compound & space group & case & experiment & functional & V/N [Å³ per atom] \\
\hline
Cu2Hg2In2TeS5 & P1 & - & - & r2SCAN+D3(BJ)+SOC & 23.7 \\
HfWNbC3 & I4mm & - & - & LDA & 11.0 \\
AuCoPd2As2 & P-4m2 & - & - & r²SCAN & 15.9 \\
SrCuGe3 & I4mm & - & - & vdW-DF-C09 & 20.0 \\
Hg3Zn2STe4 & Cm & - & - & Stillinger-Weber (force field) & 29.6 \\
Cr2AlB & P63/mmc & - & - & HSE06 & 11.1 \\
Nb3WSn2 & Amm2 & - & - & r²SCAN & 18.6 \\
La4Au2Zn5Ag & Fmm2 & - & - & r²SCAN & 23.3 \\
RhZn & Pm-3m & - & - & r²SCAN & 13.3 \\
D022 WNi3 & - & - & - & EAM (force field) & 11.8 \\
SrCa3Se4 & Pm-3m & - & - & PBEsol & 26.5 \\
AgCOBr & Pmn21 & - & - & rVV10 & 22.4 \\
W2GaC & R3m & - & - & optB86b-vdW & 13.1 \\
rock-salt InTe & - & - & volume = 29.22 Å³/atom (diffraction) & HSE06 & 30.1 \\
Mg8Cu2AlZn & P422 & -0.5% uniaxial strain along [001] & - & PBEsol & 18.8 \\
BiSb3Se4Te2 & Cm & - & - & HSE06+D3(BJ) & 27.5 \\
BaFBr & Pnma & - & BaFBr (P4/nmm): volume = 25.20 Å³/atom (diffraction) & PET-OMAD-S (machine-learned potential) & 30.7 \\
SnGe3Se4 & Pm & - & - & rVV10 & 25.9 \\
NaZr2AsTe2 & R-3m & - & - & BEEF-vdW & 25.6 \\
Zr2Cu3Ga & R-3m & - & - & PBEsol & 15.1 \\
LuSi2NbO8 & I-4m2 & - & - & r²SCAN & 10.8 \\
KMnF2Cl2 & P4/mmm & - & - & HSE03 & 20.4 \\
Hf2TiCoV4Ge4 & Amm2 & - & - & PBEsol & 15.2 \\
CuGaSeTe & I212121 & +2.4% biaxial strain in the (100) plane & - & vdW-DF3-opt2 & 25.2 \\